DFT results

PET-OMat-S (machine-learned potential) run on SrY4Te5 (space group R-3m, rhombohedral) finished: lowest optical phonon frequency at Γ (imaginary shown as negative) = 45.13 cm^-1
optB88-vdW run on Pt5PdS12 (space group C2/m) finished: calculated E_g = 0.67 eV
DFT-PBEsol run on LuInOSe2 (space group Aem2, orthorhombic), on the lattice of LaInOSe2 finished: calculated E_g = 0.69 eV
DFT-PBEsol run on CdHgZn3Te5 (space group R3m) finished: formation energy per atom = -0.32 eV/atom
r2SCAN+D3(BJ) run on WSSe (space group P-6m2, hexagonal), +1% biaxial strain in the (0001) plane finished: calculated E_g = 0.63 eV [experiment: WSSe (P3m1): optical gap 1.9 eV (film, 1 layer, 0 K, photoluminescence)]
DFT (LDA) run on Co2Ag3Ru3 (space group Amm2, orthorhombic) (remark: doubtful: it includes the strain energy of another functional's geometry) finished: formation energy per atom = 0.45 eV/atom
DFT (LDA) run on Pt3Sn (space group Fm-3m, cubic) finished: formation energy per atom = -0.24 eV/atom [experiment: Pt3Sn (phase not stated): formation enthalpy -200 kJ/mol]
DFT-PBEsol run on LaPd4Al2 (space group I4/mmm, tetragonal) finished: formation energy per atom = -0.84 eV/atom
DFT-r2SCAN run on Mg5Ag6Al (space group Immm, orthorhombic) finished: calculated E_g = 0.00 eV
PET-OMat-S (machine-learned potential) run on Mn3Al2Ge (space group Cmmm, orthorhombic) finished: lowest optical phonon frequency at Γ (imaginary shown as negative) = 163.4 cm^-1
DFT-PBEsol run on Co3Cu8 (space group C2/m) finished: volume = 11.1 Å³/atom
DFT-PBEsol run on ordered Mg0.75Zn0.25O (space group Pmmm, orthorhombic), +2% biaxial strain in the (100) plane, other dimensions held finished: average nearest-neighbor distance ⟨d_NN⟩ = 2.129 Å, shortest O–neighbor distance in the first coordination shell = 2.113 Å, d_max from O to its first coordination shell = 2.158 Å
MACE-MPA-0 (machine-learned potential) run on PbGe8C (space group R3m, rhombohedral) finished: volume = 22.8 Å³/atom
DFT-HSE06 run on BaLuP2O8 (space group P-3m1, trigonal), -1% biaxial strain in the (0001) plane finished: calculated E_g = 0.00 eV
DFT-r2SCAN run on CaTiBr5 (space group C2/c, monoclinic) finished: net magnetization = 0.14 μB/atom
DFT-r2SCAN run on Cu9ZnGa2 (space group P4/mmm) finished: calculated E_g = 0.00 eV
DFT-r2SCAN run on Ba3SrNb2O9 (space group P-3m1, trigonal), +4.5% shear strain between [0001] and [11-20] finished: average nearest-neighbor distance ⟨d_NN⟩ = 2.157 Å, shortest Nb–neighbor distance in the first coordination shell = 1.881 Å, d_max from Nb to its first coordination shell = 1.907 Å
SCAN run on CuAlTe2 (space group P42/m) finished: average electron effective mass = 0.57 m_0
DFT-r2SCAN run on Ag2HgSnTe4 (space group Fmm2) finished: lattice parameter along the a axis = 9.157 Å, unit-cell edge length b = 9.159 Å, lattice parameter c = 12.96 Å, ρ = 6.387 g/cm³, average nearest-neighbor distance ⟨d_NN⟩ = 2.789 Å
DFT-PBEsol run on BeHg3S4 (space group P-43m) finished: K_0 = 68 GPa
DFT-r2SCAN run on BaZrF6 (space group Fm-3m, cubic), -2.25% biaxial strain in the (110) plane, other dimensions held finished: median of the energy distribution of optical transitions = 12.77 eV, strain energy E_s = 9.816 meV per atom, mean biaxial stress (tension positive) = -2.551 GPa
HISS run on CaCoF6 (space group R-3m, rhombohedral) (remark: doubtful: the run may have ended in a false, metastable or unconverged electronic or spin state) finished: largest atomic spin magnetic moment = 2.893 μB
WC run on MnBi2O6 (space group P-31m, trigonal), on the lattice of MgBi2O6 finished: electronic density of states near the Fermi level (within about 0.2 eV) = 0.409 states/eV per atom, spin polarization ratio near the Fermi energy = 10.94 %, largest atomic spin magnetic moment = 2.679 μB
DFT-PBEsol run on Li2CaMgI6 (space group R3) finished: formation energy per atom = -1.45 eV/atom
PET-MAD-S 1.6+D3(BJ) (machine-learned potential) run on Hf2Sn3S6Se4 (space group P3m1, trigonal), at 3 GPa finished: volume = 22.2 Å³/atom
DFT (LDA) run on ordered GeSe0.75Te0.25 (space group Pm, monoclinic) finished: average electron effective mass = 0.22 m_0
DFT-r2SCAN run on CrIr3 (space group Pm-3m, cubic) finished: volume = 13.9 Å³/atom
HISS run on Kr (space group Im-3m, cubic) finished: calculated minimum direct energy gap = 9.274 eV [experiment: Kr (solid, Fm-3m): band gap 11.7 eV]
DFT (LDA) run on CuAg6 (space group R-3m, rhombohedral), at 10 GPa finished: electronic density of states near the Fermi level (within about 0.2 eV) = 0.273 states/eV per atom
optPBE-vdW run on ReRuFeAl (space group F-43m, cubic) finished: formation energy per atom = -0.11 eV/atom
DFT (LDA) run on Nb2FeZn (space group P4/mmm) finished: electronic density of states near the Fermi level (within about 0.2 eV) = 0.848 states/eV per atom, average Fermi velocity = 3.124 10⁵ m/s
DFT-HSE06 run on Sc5Ga4 (space group C2/m), on the lattice of Sc5Pb4 finished: electronic density of states near the Fermi level (within about 0.2 eV) = 0.668 states/eV per atom